First-principles data

[DFT-HSE06] Mg3Al2O6 (R3m), using the Mg3Ga2O6 cell parameters: calculated minimum direct energy gap = 5.060 eV
[DFT (LDA)] InGa3Al4Sb8 (R3m) (remark: doubtful: the gap is so narrow that the bands may be crossed or inverted): calculated minimum direct energy gap = 0.052 eV
[B3PW91] Na4InI5 (Immm), using the Na4AgI5 cell parameters: calculated minimum direct energy gap = 3.195 eV
[SCAN+rVV10] WO3 (P-42_1m), +1.5% biaxial strain parallel to (001), zero out-of-plane strain: calculated minimum direct energy gap = 1.819 eV [experiment: unstrained WO3 (P21/c): smallest direct gap = 3.5 eV (direct optical gap, photoelectrochemical)]
[DFT-HSE06] chalcopyrite CdSiP2, (100) plane strained biaxially by -1%: calculated minimum direct energy gap = 1.932 eV [experiment: unstrained CdSiP2 (chalcopyrite, I-42d): smallest direct gap = 2.71 eV (90 K, thermoreflectance)]
[DFT-HSE06] Ag3NbO4 (Imm2): calculated minimum direct energy gap = 1.869 eV
[HSE06+D3(BJ)] ZrSn2S3Se3 (P3m1): calculated minimum direct energy gap = 1.579 eV
[DFT-PBEsol] RbKCdO2 (I4mm): calculated minimum direct energy gap = 1.652 eV
[B3LYP] CaInAlS4 (Cmcm): calculated minimum direct energy gap = 2.920 eV
[DD-PBE0] MgZn4SSe4 (R3m): calculated minimum direct energy gap = 2.680 eV
[evGW0@PBEsol] In2O3 (Pbcn), +1.5% uniaxial strain along [010]: calculated minimum direct energy gap = 1.827 eV [experiment: unstrained In2O3 (cubic bixbyite, Ia-3): band gap = 2.9 eV]
[MS2] RhAsS (P2_13): calculated minimum direct energy gap = 1.852 eV
[DFT-HSE06] YRhTe (F-43m), (111) plane strained biaxially by -2.4%: calculated minimum direct energy gap = 0.851 eV
[DFT-HSE06] KNaNb2O6 (Pm), (001) plane strained biaxially by -0.75%: calculated minimum direct energy gap = 4.054 eV
[mBJ] As2S2Se (R-3m), using the Sb2S2Se cell parameters: calculated minimum direct energy gap = 1.148 eV
[GW (G₀W₀@r²SCAN)] Mg2SeTe (I-42d), +1.5% biaxial strain parallel to (100), zero out-of-plane strain: calculated minimum direct energy gap = 3.832 eV
[DFT-HSE06] Lu3AuO6 (P-1), on the lattice of Lu3CuO6: calculated minimum direct energy gap = 3.945 eV
[r²SCAN+D3(BJ)-ATM] hexagonal LiO (P63/mmc), +4.5% shear strain between [0001] and [11-20]: calculated minimum direct energy gap = 2.875 eV [experiment: unstrained LiO (P63/mmc): optical gap = 3.0 eV (powder, 295 K, UV/Vis diffuse reflectance)]
[DFT (LDA)] GeSi9 (I-4): calculated minimum direct energy gap = 1.111 eV
[rev-vdW-DF2] SrCaSn2TeS3 (Pm): calculated minimum direct energy gap = 1.105 eV
[PBE0-1/3] MgCd3SeTe3 (Pmm2), -1% axial strain in the [010] direction: calculated minimum direct energy gap = 2.886 eV
[LC-ωPBE] KRb2InF4 (Pm): calculated minimum direct energy gap = 9.308 eV
[DD-r²SCANH] MgCdZnS3 (P1): calculated minimum direct energy gap = 4.011 eV
[rVV10] YGa2AlN4 (Pmm2): calculated minimum direct energy gap = 2.039 eV
[DFT-HSE06] Ca4H6BrCl (C2/m), +1.5% biaxial strain parallel to (010), zero out-of-plane strain: calculated minimum direct energy gap = 2.788 eV
[DFT (LDA)] BaSr2Hf3O9 (P4/mmm): calculated minimum direct energy gap = 3.798 eV
[HISS] wurtzite GaN (P6_3mc), [1-100], [11-20] shear strain component = +2.25%: calculated minimum direct energy gap = 4.164 eV, strain energy = 2.280 meV per atom, shear stress τ = 2.873 GPa [experiment: unstrained GaN (P63mc): band gap = 3.39 eV (300 K)]
[DFT-HSE06] Al6Si5 (R-3c), using the Al6Ge5 cell parameters: calculated minimum direct energy gap = 1.197 eV
[GW (G₀W₀@r²SCAN)] K4PdP2S8 (P-1): calculated minimum direct energy gap = 3.682 eV
[r²SCANh] AgPbTeF (P4/nmm), at 1.5 GPa: calculated minimum direct energy gap = 2.239 eV
[DFT-HSE06] BaTiF6 (R-3m), +2.4% uniaxial strain along [11-20]: calculated minimum direct energy gap = 6.845 eV
[HISS] ZnS (P3m1), (0001) plane strained biaxially by +2.4%: calculated minimum direct energy gap = 3.703 eV [experiment: unstrained ZnS (β, F-43m): band gap = 3.6 eV (0 K)]